Computed values

Task: estimate the DFT (LDA) result for RuNi3Si2 (space group P4mm).
Answer: volume per atom 11 Å^3/atom

Task: estimate the PET-MAD-S 1.6 (machine-learned potential) result for the hafnium titanium platinum arsenide HfTi2Pt4As4 (space group I-42m, #121).
Answer: Voigt–Reuss–Hill shear modulus 37.68 GPa, Young's modulus (Voigt–Reuss–Hill average) 103.1 GPa, elastic constant C11 161.7 GPa, elastic constant C12 118.1 GPa, elastic constant C13 114.5 GPa and elastic constant C33 155.3 GPa

Task: estimate the DFT-HSE06 result for Sc2CrAuC (space group P4/mmm) (at 4 GPa).
Answer: density of electronic states g(E) within roughly 0.2 eV on either side of the Fermi level 0.317 states/eV per atom, spin polarization near the Fermi level 0.83 % and largest on-site spin moment 2.580 Bohr magnetons

Task: estimate the DFT-r2SCAN result for Pb2GeSi2 (space group R-3m, #166).
Answer: volume per atom 28 Å^3/atom

Q: What does PET-MAD-S 1.6+D3(BJ) (machine-learned potential) give for La2SeF2Cl2 (space group R-3m, #166) (+2.4% uniaxial strain along [1-100]) (remark: without LO-TO splitting)?
A: The maximum zone-center phonon frequency (no LO-TO splitting) is 306 cm^-1.

Task: estimate the DFT-r2SCAN result for ordered CaS0.5Se0.5 (space group R-3m, #166) (-0.75% biaxial strain in the (0001) plane).
Answer: perpendicular strain ε⊥ along the (0001) normal 0.518 %

Q: What does DFT-r2SCAN give for silicon(IV) oxide (SiO2) (space group P21/c, #14) (+1.5% biaxial strain in the (100) plane, other dimensions held)?
A: The strain-induced change in total energy is 0.633 meV/atom and the average of the two in-plane principal stresses (tension taken as positive) is 0.974 GPa.

Q: What does DFT-PBEsol give for Ag6InSn intermetallic (space group Fm-3m, #225)?
A: The incompressibility is 102 GPa.

Q: What does DFT-HSE06 give for SnTaS3Se (space group P3m1, #156)?
A: The density of electronic states g(E) within roughly 0.2 eV on either side of the Fermi level is 0.289 states/eV per atom.

Task: estimate the GW (G₀W₀@HSE06) result for ordered Si0.75Ge0.25Cl2 (space group Pm, #6).
Answer: computed band gap 4.2 eV

Q: What does DFT-PBEsol give for the lithium iridium selenide LiIrSe2 (space group P-3m1, #164) (remark: without LO-TO splitting)?
A: The maximum zone-center phonon frequency (no LO-TO splitting) is 325 cm^-1.

Q: What does DFT-PBEsol give for Ga3NP2 (space group P63mc, #186)?
A: The enthalpy of formation is -0.2 eV/atom.

Task: estimate the vdW-DF3-opt1 result for PdAg intermetallic (space group Fddd, #70).
Answer: computed band gap 0.0 eV

Q: What does TASK give for MgCr2SnO6 (space group R3) (on the lattice of MnCr2SnO6)?
A: The largest on-site spin moment is 3.112 Bohr magnetons.

Q: What does PBEsol+DMFT give for Nb2W intermetallic (space group C2/m, #12)?
A: The largest lasting magnetic moment of any d shell in the paramagnetic regime is 0.080 Bohr magnetons, the largest instantaneous d-electron local moment is 1.719 Bohr magnetons and the mass enhancement m*/m is 1.061.

Task: estimate the DFT-PBEsol result for MoCo8 (space group I4/mmm).
Answer: polycrystalline transverse sound velocity 3.542 km/s and Debye temperature from elastic wave velocities 533.2 K

Q: What does HSEsol give for FeP (space group I41md)?
A: The density of electronic states g(E) within roughly 0.2 eV on either side of the Fermi level is 0.244 states/eV per atom, the spin polarization near the Fermi level is -11.80 % and the largest on-site spin moment is 1.857 Bohr magnetons.
Measurements on FeP (MnP-type orthorhombic, helimagnetic, Pnma) find an ordered moment of 0.37 μB (for Fe, neutron diffraction).

Q: What does DFT-HSE06 give for Ca2Cu2Sn (space group Cmmm) (on the lattice of Y2Cu2Sn) (remark: without LO-TO splitting)?
A: The maximum zone-center phonon frequency (no LO-TO splitting) is 208 cm^-1.

Q: What does DFT-PBEsol give for NaMgLa2 intermetallic (space group Pmm2, #25) (remark: without LO-TO splitting)?
A: The maximum zone-center phonon frequency (no LO-TO splitting) is 178 cm^-1.

Task: estimate the DFT-PBEsol result for HfTaCu intermetallic (space group P4/nmm, #129).
Answer: volume per atom 17 Å^3/atom

Task: estimate the DFT-PBEsol result for Na2Ga2O2SSe (space group Pm, #6) (+1% biaxial strain in the (001) plane).
Answer: static dielectric constant ε0 7

Q: What does PBEsol+D3 give for the zinc indium tin oxide ZnIn2SnO6 (space group R3, #146) (+1.2% uniaxial strain along [0001])?
A: The strain-induced change in total energy is 1.280 meV/atom and the tension-positive uniaxial stress is 1.851 GPa.

Q: What does DFT-PBEsol give for BaMn2Sb2O (space group P4/mmm, #123)?
A: The longitudinal wave velocity of the polycrystalline aggregate is 3.930 km/s, the polycrystalline transverse sound velocity is 2.132 km/s and the Debye temperature from elastic wave velocities is 255.8 K.

Task: estimate the r²SCAN+D3(BJ)-ATM result for InAlBAs3 (space group Pmn21, #31).
Answer: enthalpy of formation -0.2 eV/atom

Task: estimate the DFT-HSE06 result for LuZnAsO (space group R-3m).
Answer: computed band gap 1.1 eV

Task: estimate the PET-OMat-S (machine-learned potential) result for Ta2Mn (space group I4/mmm).
Answer: softest optical mode frequency at q = 0 (negative if unstable) 145.4 cm^-1

Task: estimate the TM result for ZrTi2Pd3Zn6 intermetallic (space group Imm2, #44).
Answer: density of electronic states g(E) within roughly 0.4 eV on either side of the Fermi level 0.469 states/eV per atom

Q: What does r²SCAN+D3(BJ)-ATM give for AgAl3As2Se2 (space group P-4m2, #115)?
A: The volume per atom is 24 Å^3/atom.

Task: estimate the DFT-PBEsol result for the rubidium lithium telluride RbLiTe (space group P4/nmm, #129) (remark: doubtful).
Answer: orientationally averaged effective hole mass (harmonic average) 0.736 m₀

Task: estimate the DFT-HSE06 result for magnesium ditantalate (MgTa2O6) (space group C2/m, #12).
Answer: computed smallest direct gap 6.189 eV
In experiments on MgTa2O6 (P42/mnm), the band gap is 4.28 eV (absorption edge in optical transmission).

Q: What does DFT-HSE06 give for Ta2NbWRu2 intermetallic (space group Cmmm, #65) (+1.5% uniaxial strain along [001])?
A: The computed band gap is 0.0 eV.

Q: What does DFT-r2SCAN give for ZrAgNi4 (space group F-43m)?
A: The enthalpy of formation is -0.3 eV/atom.